Calculated properties

Q: What does DFT (PBE) give for rhombohedral NiF3 in R-3c, No. 167?
A: The volume is 11.4 Å³ per atom.

Task: estimate the r²SCAN+rVV10 result for TaMoSe4 in P-6m2.
Answer: volume 21.5 Å³ per atom

Q: What does r²SCAN+rVV10 give for rhombohedral Ir2CaO4 in R-3m, No. 166?
A: The volume is 11.2 Å³ per atom.

Q: What does r²SCAN+rVV10 give for monoclinic Pt3Tl2Se2S2 in P2/m, No. 10?
A: The volume is 22.2 Å³ per atom.

Task: estimate the HSE06 hybrid DFT result for CdZnGeS4 in I-4.
Answer: volume 23.6 Å³ per atom

Task: estimate the r²SCAN+rVV10 result for monoclinic SrTlCs2Br5 in P2_1/m, No. 11.
Answer: volume 38.3 Å³ per atom

Task: estimate the r2SCAN meta-GGA result for hexagonal GaNi2U in P6_3/mmc, No. 194.
Answer: volume 16.0 Å³ per atom

Q: What does r2SCAN meta-GGA give for orthorhombic WCu2O4 in Fmm2, No. 42?
A: The volume is 13.2 Å³ per atom.
Experiment gives WCu2O4 (P1) a volume of 12.58 Å³/atom (diffraction).

Q: What does DFT (PBE) give for tetragonal AlAgSi2S6 in P-4n2, No. 118?
A: The volume is 24.5 Å³ per atom.

Task: estimate the r2SCAN meta-GGA result for tetragonal HgCuSrBaO4 in P4mm, No. 99.
Answer: volume 17.4 Å³ per atom

Q: What does r²SCAN+rVV10 give for CaMg2AsP in P3m1?
A: The volume is 22.2 Å³ per atom.

Task: estimate the r2SCAN meta-GGA result for cubic RhFe3 in Pm-3m, No. 221.
Answer: volume 12.9 Å³ per atom

Q: What does r²SCAN+rVV10 give for hexagonal HfCs2Br6 in P6_3mc, No. 186?
A: The volume is 34.5 Å³ per atom.

Task: estimate the r2SCAN meta-GGA result for cubic Ti6UP in Pm-3, No. 200.
Answer: volume 16.1 Å³ per atom

Task: estimate the HSE06 hybrid DFT result for tetragonal TiB4O8 in I4_1/a, No. 88.
Answer: volume 12.2 Å³ per atom

Q: What does r²SCAN+U give for titanite-type MnSi2O5?
A: The volume is 9.7 Å³ per atom.